Task: estimate the DFT (r2SCAN) result for ordered Hg0.5Zn0.5S0.5Se0.5 (P3m1, no. 156) ((0001) in-plane biaxial strain of +1.6%) (remark: without LO-TO splitting).
Answer: highest-frequency Γ mode without LO–TO splitting 308 1/cm

Task: estimate the Stillinger-Weber (force field) result for ordered CdS0.5Se0.5 (R3m, no. 160) ((0001) in-plane biaxial strain of -2%) (remark: without LO-TO splitting).
Answer: highest-frequency Γ mode without LO–TO splitting 372 1/cm

Task: estimate the MACE-MPA-0 (machine-learned potential) result for a sheet of Bi2STe2 (remark: without LO-TO splitting).
Answer: highest-frequency Γ mode without LO–TO splitting 216 1/cm

Q: What does PET-OMAD-S (machine-learned potential) give for HfTiNbN3 (P3m1, no. 156) (remark: without LO-TO splitting)?
A: The highest-frequency Γ mode without LO–TO splitting is 568 1/cm.

Task: estimate the DFT (PBEsol) result for 4H-ZnS (P63mc) (+1.5% biaxial strain in the (0001) plane, other dimensions held) (remark: without LO-TO splitting).
Answer: highest-frequency Γ mode without LO–TO splitting 327 1/cm
Experiment gives unstrained ZnS (F-43m) a highest zone-centre phonon of 277 cm⁻¹ (Raman scattering at room temperature).

Task: estimate the DFT (PBEsol) result for GaInAsBi (Pmm2, no. 25) (remark: without LO-TO splitting).
Answer: highest-frequency Γ mode without LO–TO splitting 212 1/cm

Task: estimate the DFT (PBEsol) result for Hg2STe (P3m1) (-1% uniaxial strain along [0001]) (remark: without LO-TO splitting).
Answer: highest-frequency Γ mode without LO–TO splitting 242 1/cm

Q: What does DFT (r2SCAN) give for LaRu2Si2 (I4/mmm, no. 139) (remark: without LO-TO splitting)?
A: The highest-frequency Γ mode without LO–TO splitting is 397 1/cm.

Task: estimate the DFT (PBE) result for lime (calcium oxide) (remark: without LO-TO splitting).
Answer: highest-frequency Γ mode without LO–TO splitting 259 1/cm
As measured, it has a highest zone-centre phonon of 295 cm⁻¹ (infrared dielectric response).

Task: estimate the SevenNet-l3i5 (machine-learned potential) result for Hf2PtNiSi4 (Pm, no. 6) (remark: without LO-TO splitting).
Answer: highest-frequency Γ mode without LO–TO splitting 388 1/cm

Task: estimate the PET-OMAD-S (machine-learned potential) result for omega-phase titanium (remark: without LO-TO splitting).
Answer: highest-frequency Γ mode without LO–TO splitting 204 1/cm

Task: estimate the DFT (PBEsol) result for TiGe (F-43m, no. 216) (remark: without LO-TO splitting).
Answer: highest-frequency Γ mode without LO–TO splitting 253 1/cm